1. tetragonal Zr$_2$Ta$_2$FeCo (P42$_1$2, no. 90), 1 + 1 superlattice: EAM (force field) B$_0$ 154 GPa
2. monoclinic Ni$_3$Au (C2/m, no. 12): MACE-MPA-0 (machine-learned potential) B$_0$ 166 GPa
3. monoclinic LaScPd$_2$InGa (P2/c, no. 13), 2 + 2 superlattice: PET-OMAD-S (machine-learned potential) B$_0$ 83 GPa
4. tetragonal Hf$_3$Ru$_2$Ir (P4/mmm, no. 123): SevenNet-0 (machine-learned potential) B$_0$ 200 GPa
5. LiNbO3-type magnesium titanium trioxide: rigid-ion Morse (force field) B$_0$ 195 GPa; vs experiment: MgTiO3 (R-3): bulk modulus 161 GPa (single crystal, high-pressure single-crystal X-ray diffraction)
6. monoclinic TiCoNiAl$_2$ (Pm, no. 6), 1 + 1 superlattice: EAM (force field) (remark: doubtful: it relaxed to a cell whose proportions differ from the given one's by over 8%) B$_0$ 96 GPa
7. tetragonal Fe$_3$Pt$_4$Ni (I4/mmm, no. 139): PBEsol B$_0$ 236 GPa
8. tetragonal LaAg$_2$AlPb (P4/mmm, no. 123), 2 + 2 superlattice: PET-OMat-S (machine-learned potential) B$_0$ 62 GPa
9. NaCl-type indium monoantimonide: MACE-MPA-0 (machine-learned potential) B$_0$ 46 GPa; vs experiment: InSb (zincblende, F-43m): bulk modulus 45.6 GPa (ultrasonic)
10. monoclinic BeCu$_2$SiSe$_2$S$_2$ (Pm, no. 6), 2 + 2 superlattice: PET-MAD-S 1.6 (machine-learned potential) B$_0$ 75 GPa
11. orthorhombic Mn$_2$NiPdAl$_4$ (Pmmm, no. 47), 1 + 1 superlattice: MACE-MPA-0 (machine-learned potential) B$_0$ 108 GPa
12. tetragonal YSiGe (I$\bar{4}$m2, no. 119), 1 + 1 superlattice: PET-OMat-S (machine-learned potential) B$_0$ 73 GPa
13. tetragonal BaGa$_3$Ge (I4mm, no. 107): PET-MAD-S 1.6 (machine-learned potential) B$_0$ 49 GPa
14. monoclinic BaSrCa$_4$SeTe$_5$ (C2/m, no. 12), 2 + 2 superlattice: PET-OMAD-S+D3(BJ) (machine-learned potential) B$_0$ 42 GPa
15. rhombohedral ZrWSe$_4$ (R3m, no. 160), 1 + 1 superlattice: r2SCAN+rVV10 B$_0$ 44 GPa
16. tetragonal TaNb$_3$Co$_2$Ni$_2$ (I4mm, no. 107), 1 + 1 superlattice: SevenNet-l3i5 (machine-learned potential) B$_0$ 253 GPa